| Crystal | Space group | Case | experiment | Functional | Remark | Result |
|---|---|---|---|---|---|---|
| SrMg2Pt | Cmcm, orthorhombic | (001) slab, 16.2 Å film | - | PBEsol | - | density of states within about 0.2 eV of the Fermi level 0.538 states/eV per atom |
| Ca3AuIn3SiGe | P-6 | - | - | PET-MAD-S 1.6 (machine-learned potential) | - | volume 23.3 Å³ per atom |
| MgTi2Ir2 | P4/mbm, tetragonal | (101) slab, 10.9 Å film | - | HSE06 | - | theoretical band gap 0.00 eV |
| V2Te3 | R-3, rhombohedral | - | - | PBEsol | not the ground state | net moment 0.68 μB per atom |
| Sc2CoAl4Ge2 | I4/mmm, tetragonal | - | - | PET-OMat-S (machine-learned potential) | - | shear modulus (Hill average) 60.24 GPa; Young's modulus (Hill average) 148.2 GPa; elastic constant C11 174.5 GPa; elastic constant C12 46.10 GPa; elastic constant C13 47.84 GPa; elastic constant C33 191.2 GPa |
| dicopper tin trisulfide | Cmc2_1, orthorhombic | (100) slab, 5.7 Å film | Cu2SnS3 (Cc): ionisation energy = 5.18 eV (powder, photoemission yield spectroscopy) | HSE06 | - | ionization potential 6.12 eV |
| MgLaAu4Zn2 | R-3m, rhombohedral | - | - | HSE06 | doubtful: it includes the strain energy of another functional's geometry | energy of formation -0.53 eV per atom |
| NbMo3Se6Te2 | P3m1, trigonal | neutral Te vacancy (site 2 of 2), 36-atom cell, from the pure elements | - | PET-OMAD-S (machine-learned potential) | doubtful: it includes the strain energy of another functional's geometry | defect formation energy 2.41 eV |
| RbCrCl3 | P-1 | neutral Cr vacancy (4-fold site), 30-atom cell | - | r²SCAN | not the ground state | mean outward shift of the defect site's first shell of neighbours 0.291 Å; largest shift of a host atom 0.510 Å |
| La3GeN | P4/mbm, tetragonal | - | - | HSE06 | doubtful: it includes the strain energy of another functional's geometry | energy of formation -0.98 eV per atom |
| IrGaGe2 | Cmcm, orthorhombic | (001) slab, 11.7 Å film | - | r²SCAN | - | surface energy 0.80 J/m² |
| Sc4RhNi2 | R-3m, rhombohedral | (0001) slab, 7.2 Å film | - | HSE06 | - | density of states within about 0.2 eV of the Fermi level 0.531 states/eV per atom |
| Sr6GeN2 | C2/m | (010) surface, 10.5 Å film | - | HSEsol | - | density of states within about 0.2 eV of the Fermi level 0.420 states/eV per atom |
| LiYS2 | I4_1/amd, tetragonal | (001) slab, 11.0 Å film | - | HISS | - | theoretical smallest direct gap 3.587 eV |
| potassium manganese chloride | P4/mbm, tetragonal | - | - | PET-OMat-S (machine-learned potential) | not the ground state; without LO-TO splitting | top optical phonon 252 cm⁻¹ |
| FeSi-type ruthenium monosilicide | - | - | band gap = 0.26 eV (electrical transport) | HSE06 | - | theoretical band gap 0.75 eV |
| RuNiAl | Cmcm, orthorhombic | (001) slab, 9.4 Å film | - | r²SCAN | - | density of states within about 0.2 eV of the Fermi level 0.971 states/eV per atom |
| La2Pd2Bi | P4/mbm, tetragonal | neutral La vacancy, 30-atom cell | - | LDA | - | density of states within about 0.4 eV of the Fermi level 0.626 states/eV per atom |
| Y2ScZr3N6 | C2/m, monoclinic | (010) slab, 14.7 Å film | - | HISS+SOC | - | density of states within about 0.2 eV of the Fermi level 0.308 states/eV per atom |
| NbCoGe | F-43m | neutral Nb vacancy, 48-atom cell | - | PBEsol | - | net spin moment of the cell 1 μB; largest spin moment on one atom 0.216 μB |
| Sb3Te2 | R-3m | - | - | PBEsol | - | energy of formation -0.05 eV per atom |
| WCoGe2Si2 | P4/mmm, tetragonal | substitutional Ga impurity at the Si site, 25% Ga | - | vdW-DF-cx | - | density of states within about 0.4 eV of the Fermi level 0.296 states/eV per atom |
| Ag15In4Sn | P4/mmm, tetragonal | neutral In vacancy (site 1 of 2), 40-atom cell, from the pure elements | - | r2SCAN+rVV10 | - | defect formation energy 0.99 eV |
| Ba2CuO3 | Immm | Be substituting for Cu, 1 in 5 | - | r²SCAN | doubtful: a missing or small moment may come from starting with too little spin, or none | substitution energy -2.93 eV |